cubic Ba2BiO6Pa [Fm-3m] by r²SCAN → distance to the next valence band 1.61 eV
TaRu3Al2 [P4/mmm] by r²SCAN → electrons per atom (filled shells, Ta 5d) 3.7, band centre from the Fermi level (filled shells, Ta 5d) -3.49 eV, electrons per atom (filled shells, Ru 4d) 7.5, band centre from the Fermi level (filled shells, Ru 4d) -2.52 eV, electrons per atom (filled shells, Al 3p) 2.1, band centre from the Fermi level (filled shells, Al 3p) -3.68 eV
Ti5Nb5V2 [C2/m] by r²SCAN → volume 17.1 Å³ per atom
monoclinic C2KO6Yb [C2/c] by HSE → computed band gap 4.08 eV
monoclinic N2Se2Sn [C2/m] by r2SCAN+rVV10 → mean Bader charge (Sn) 1.39 e, mean Bader charge (N) -0.01 e, mean Bader charge (Se) -0.68 e
monoclinic Cu2O5Se [C2/c] by r2SCAN+U → Neel temperature 45 K, mean field temperature 67 K, Curie Weiss temperature -28 K, magnon bandwidth 45 meV, fastest magnon speed 11 km/s, slowest magnon speed 3.9 km/s
monoclinic Al7Ca3Ir4 [C2/m] by r²SCAN → electrons per atom (filled shells, Ir 5d) 8.4, band centre from the Fermi level (filled shells, Ir 5d) -2.75 eV, electrons per atom (filled shells, Al 3p) 2.2, band centre from the Fermi level (filled shells, Al 3p) -3.40 eV
orthorhombic Si2Sr3Zn3 [Cmcm] by r²SCAN → volume 25.7 Å³ per atom
monoclinic Ca2MoO5 [C2] by r²SCAN → elastic constant (C44) 15.7 GPa, elastic constant (C55) 48.7 GPa, elastic constant (C66) 36.6 GPa, elastic constant (C15) -18.6 GPa, elastic constant (C25) 8.6 GPa, elastic constant (C35) -11.4 GPa
rhombohedral dysprosium oxide (Dy2O3) [R-3c] by r²SCAN → volume 14.5 Å³ per atom [observed: Dy2O3 (Ia-3): volume 15.01 Å³/atom (diffraction)]
orthorhombic Ag2GeTe3 [Imm2] by r2SCAN+rVV10 → interband ε2 (0.5 eV) 12, interband ε2 (0.75 eV) 9.3, interband ε2 (1 eV) 7.6, interband ε2 (1.25 eV) 6.2, interband ε2 (1.5 eV) 6.6, interband ε2 (2 eV) 4.9
monoclinic AsGeIr [P21/c] by r²SCAN → field gradient Vzz (Ge) -14.7 ×10²¹ V/m², field gradient's asymmetry (Ge) 0.74, quadrupole coupling size (Ge) 69.7 MHz, highest NQR line (Ge) 11.1 MHz, field gradient Vzz (As) 16.8 ×10²¹ V/m², field gradient's asymmetry (As) 0.43